First-principles data

At the HSE06 level, ZrTi4MoN6 (space group P3m1) shows a calculated band-gap energy of 0.00 eV. At the LDA+SOC level, Mg8Ir2MnCu (space group P422) (remark: not the ground state) shows a calculated band-gap energy of 0.00 eV. At the HSE06 level, Ta2WTiC4 (space group Cmmm) shows a calculated band-gap energy of 0.00 eV. According to MS0, HgCd3Se2Te2 (space group Amm2) has a calculated band-gap energy of 0.22 eV. According to HSE06, Zn3CdO4 (space group Pmmm) has a calculated band-gap energy of 1.61 eV. Experiment gives Zn3CdO4 (alloy, P63mc) a band gap of 2.46 eV (film, near-band-edge luminescence). According to PBEsol, D022 TaPd3 (space group I4/mmm) (uniaxial strain ε = +1.2% along [100]) has a calculated band-gap energy of 0.00 eV. According to HSE06, KTaO3 (space group R-3) has a calculated band-gap energy of 6.23 eV. In the lab, KTaO3 (perovskite) shows a band gap of 3.5 eV (indirect). At the HISS level, Sr2CaAu3Si6 (space group C2/m) shows a calculated band-gap energy of 0.00 eV. According to RS-DDH, AgBC4N4 (space group P-43m) (uniaxial strain ε = +0.75% along [111]) has a calculated band-gap energy of 8.08 eV. According to r2SCAN+rVV10, Ca10CuAg (space group I4/mmm) (biaxial ε∥ = -1.2%, (110) plane) has a calculated band-gap energy of 0.00 eV. At the PBEsol level, Mo4CoP (space group I422) (on the lattice of Ta4CoP) shows a calculated band-gap energy of 0.00 eV. At the LC-ωPBE level, Cd3ZnS3Te (space group R3m) shows a calculated band-gap energy of 6.49 eV.